First-principles data

[r2SCAN] orthorhombic Cu2NiBa2N2 [Cmce, #64], (010) facet, spin-unpolarized: WF = 1.96 eV
[r2SCAN with spin-orbit coupling] cubic NbAg3Se4 [P-43m, #215]: r²SCAN valence-band split-off gap Δso = 0.065 eV, r²SCAN spin-splitting energy ΔE at the VBM = 0.000 meV, CB-edge spin splitting Δc from r2SCAN = 0.000 meV, r2SCAN Rashba coefficient αR at the CBM = 0.03 eV Å, ΔE_valley (VBM, r2SCAN) = 0.000 meV
[HSE06] cubic NbAlRa2O6 [Fm-3m, #225]: calculated bandgap energy = 4.44 eV
[BEEF-vdW] rhombohedral ThCs2B6O12 [R-3, #148], compare: mixture (remark: relaxed again to a c axis 9% longer than its try's): BEEF-vdW formation energy = -2.642 eV/atom, BEEF-vdW ensemble spread in E_form = 0.232 eV/atom, spread of ΔE = E − E(competing-phase mixture) = 26 meV atom⁻¹, fraction of the ensemble in which it is lower in energy than the mixture of competing phases = 62 %
[VASP (PBEsol with hybrid band edges)] GaSb with a GaAs content of 20% and zinc doping of 10^18.2 cm⁻³, for a growth temperature of 450 °C and an anion share of 0.3: log10 of the free hole concentration p in cm⁻³ = 18.20, common logarithm of the compensating charge per cubic centimetre = 12.75, thermodynamic supersaturation = -0.466 eV
[r2SCAN] orthorhombic TiNa3CsO4 [Cmcm, #63]: net magnetic moment μ = 0.00 μB/atom
[PBE] cubic OsTh [Pm-3m, #221], (110) facet: surface energy γ = 1.05 J/m^2
[HSE06] CsCaBi [P4/nmm]: calculated lowest direct bandgap = 1.81 eV
[r2SCAN+rVV10] 2H-moly disulfide [P6_3/mmc, #194], (0001) facet: E_vac − E_VBM = 5.71 eV; vs measured: MoS2 (2H monolayer, P63/mmc): ionisation energy 6.02 eV (monolayer, UPS)
[our DFT code (PBE)] Pt3Ge/Ru(0001) at −2% strain, 150 °C: lowest second-layer exchange energy = 0.95 eV, M–CO stretching frequency of atop CO = 462 cm⁻¹, C–O stretching wavenumber of CO adsorbed at a top site = 2068 cm⁻¹, T_desorption = 303 K, fractional surface coverage (θ) of CO = 0.21 ML
[r2SCAN] LaLu3Ir4 [P4/mmm], (001) surface, another cut: surface energy γ = 2.11 J/m^2
[PBEsol] ⅓ As + ⅓ CN + ⅓ P on Ge(111) (remark: counted from the hydrogen-terminated face): induced surface stress = 2.38 N/m
[r2SCAN+rVV10, against HSE06's band edges] tetragonal BeMgTe2 [I-42d, #122], substitutional Sb on the Te site (Sb_Te): EC − ED = 2.58 eV, acceptor ionization energy of the dopant = 0.98 eV, ionisation energy of the defect's deepest level with respect to the closer band edge = 0.98 eV
[r2SCAN] rhombohedral Gd2CI [R-3m, #166]: maximum magnetic moment on an individual atom = 7.06 Bohr magnetons, μ0M = 1.81 T, abs((N_↑ − N_↓)/(N_↑ + N_↓)) at EF = 16 %, magnetic energy difference ΔE = E_other − EFM (lowest-energy other order) = 8 meV per magnetic atom
[band alignment in G0W0 (on r2SCAN's bands)] orthorhombic TlOCl (thallium(III) oxychloride) [Pmmn, #59], (001) facet: ionisation potential of the most stable crystal face from one-shot GW = 8.49 eV, electron affinity χ at the G_0W_0 level = 6.66 eV
[r2SCAN] Gd2Ni2Al [Immm]: E_form = -0.47 eV/atom
[HSE06] tetragonal CaHI (calcium hydride iodide) [P4/nmm, #129]: calculated lowest direct bandgap = 4.50 eV
[HSE06] orthorhombic GaSbO4 (gallium antimonate) [Cmmm, #65]: calculated bandgap energy = 2.68 eV
[r2SCAN] B2 MgY, (100) facet: surface energy γ = 1.03 J/m^2
[optB86b-vdW] Y3Te2Se2 [R-3m]: atomic volume = 29.9 Å3/atom
[r2SCAN] tetragonal Ga10ScLu5O24 [I-4c2, #120]: atomic volume = 11.2 Å3/atom
[r2SCAN ΔSCF with a full core hole] F–Si–O–Si(CH2)(O)–NH2 surface dimer (ε = +0.1%): shift of the nitrogen 1s core level = 0.62 eV, ΔEB(Si 2p) of the left atom = 2.08 eV
[our DFT code (LDA)] calcium-first Sc3Si5 on silicon doped at 3 × 10²⁰ per cm³ (2/3 boron in atomic layer 2): n-type Schottky barrier height = 0.494 eV, work of separation (WoS) = 2.37 J/m^2, Fermi-level penetration into the slab's own bands = 0.021 eV, common logarithm of the p-contact specific contact resistance = -9.18 Ω cm²
[r2SCAN+rVV10] hexagonal RhB (rhodium monoboride) [P-6m2, #187]: E_form = -0.28 eV/atom